| Formula | Symmetry | System | Functional | Formation energy [eV atom⁻¹] | measured |
|---|---|---|---|---|---|
| NdZn2Ga2 | I4/mmm | - | r2SCAN | -0.5 | - |
| Ca5MgPb3 | P3m1 | - | r2SCAN | -0.6 | - |
| CrBe2C2 | P63/mmc | no spin | r2SCAN | -0.1 | - |
| ZnBe5N4 | P63mc | - | r2SCAN | -1.0 | - |
| LaVO3 | C2/c | - | r2SCAN+U+rVV10 | -3.3 | - |
| RbCdAs | Cmcm | - | HSEsol | -0.4 | - |
| CaCu5-type ThCo5 | - | - | PBE | -0.1 | formation enthalpy -102 kJ/mol (give or take 0.024, by direct synthesis calorimetry) |
| U5ON3 | P21/m | - | r2SCAN | -1.6 | - |
| BaPdP | P213 | - | r2SCAN | -1.1 | - |
| Cs2CuAuCl6 | I4/mmm | - | HSE06 | -1.2 | - |
| ThCr2Si2-type BaCu2S2 | - | - | r2SCAN | -1.1 | - |
| K2FeGaO4 | Pc | - | r2SCAN+U | -1.9 | - |